Simulation summary

[BEEF-vdW] antiperovskite Mn₃PtN (remark: not the ground state): volume per atom = 12.5 Å³ per atom; vs observed: volume 12.53 Å³/atom (diffraction)
[PET-MAD-S 1.6 (machine-learned potential)] rhombohedral PbSi₃Ge₄ in R3m: formation energy = 0.14 eV atom⁻¹
[DD-r2SCANH] GaAlSb2 in Pmm2: calculated VBM–CBM gap = 1.29 eV
[DFT-LDA] rhombohedral intermetallic Ba₂Mg₃Al in R-3m: formation energy = -0.13 eV atom⁻¹
[DFT (PBEsol)] orthorhombic intermetallic Co₆Zn₃Sn₂Pb in Immm: ΔE_mix vs. Fm-3m Co₂ZnSn and Fm-3m Co₂ZnPb = 1.835 meV per atom, polycrystalline Poisson's ratio ν (Hill average) = 0.399, speed of sound (longitudinal, polycrystalline) = 4.551 km s⁻¹, polycrystalline shear wave velocity = 1.870 km s⁻¹, Debye temperature derived from elastic moduli = 266.8 K
[r2SCAN meta-GGA] B2 ScRu in Pm-3m: cell length a = 3.199 angstrom, calculated density = 7.405 g/cm3, ⟨dNN⟩ = 2.771 angstrom, average nearest-neighbor distance around Ru (CN = 8) = 2.771 angstrom; vs observed: a = 3.203 Å (diffraction), density 7.4 g/cm³ (B2)
[MACE-MPA-0+D3(BJ) (machine-learned potential)] ZnAl2S4 in R-3m: volume per atom = 20.3 Å³ per atom; vs observed: ZnAl2S4 (Fd-3m): volume 17.88 Å³/atom (diffraction)
[PET-OMAD-S (machine-learned potential)] rock-salt InN in Fm-3m: polycrystalline Poisson's ratio ν (Hill average) = 0.257, speed of sound (longitudinal, polycrystalline) = 5.989 km s⁻¹, polycrystalline shear wave velocity = 3.424 km s⁻¹, Debye temperature derived from elastic moduli = 487.1 K; vs observed: InN (P63mc): Debye temperature 660 K (298 K)
[HSE06 hybrid DFT] BaNi3 in R-3m, -1% uniaxial strain along [0001]: wavenumber of the lowest-lying optical phonon at the Brillouin zone centre (negative if imaginary) = -166.5 cm-1
[PET-OMat-S (machine-learned potential)] rhombohedral ordered AlP₀.₇₅As₀.₂₅ in R3m: GH = 45.06 GPa, VRH Young's modulus = 113.4 GPa, elastic constant C11 = 146.7 GPa, elastic constant C12 = 48.90 GPa, elastic constant C13 = 39.38 GPa, elastic constant C33 = 156.2 GPa
[MACE-MPA-0 (machine-learned potential)] tetragonal LaPtN (lanthanum platinum nitride) in P4₂/mmc: wavenumber of the lowest-lying optical phonon at the Brillouin zone centre (negative if imaginary) = -52.88 cm-1
[r2SCAN+SOC] trigonal Cd₃SnS₂Te₂ in P3m1, at 6 GPa (remark: doubtful: the gap is so narrow that the bands may be crossed or inverted): calculated VBM–CBM gap = 0.10 eV
[DFT (PBEsol)] tetragonal YHfSb (yttrium hafnium antimonide) in P4/nmm (remark: without LO-TO splitting): maximum zone-center phonon frequency (no LO-TO splitting) = 183 cm-1
[GFN1-xTB (tight binding)] SnGe in P-6m2, -1.5% uniaxial strain along [0001]: strain energy per atom = 1.749 meV per atom, stress along the uniaxial loading direction (positive for tension) = -1.319 GPa
[HSE06 hybrid DFT] BaSrSeSO8 in P3m1, +0.5% biaxial strain in the (10-10) plane: calculated VBM–CBM gap = 6.19 eV
[HSE06 hybrid DFT] Ti2ZnGe3 in Amm2, +2% biaxial strain in the (100) plane: calculated VBM–CBM gap = 0.00 eV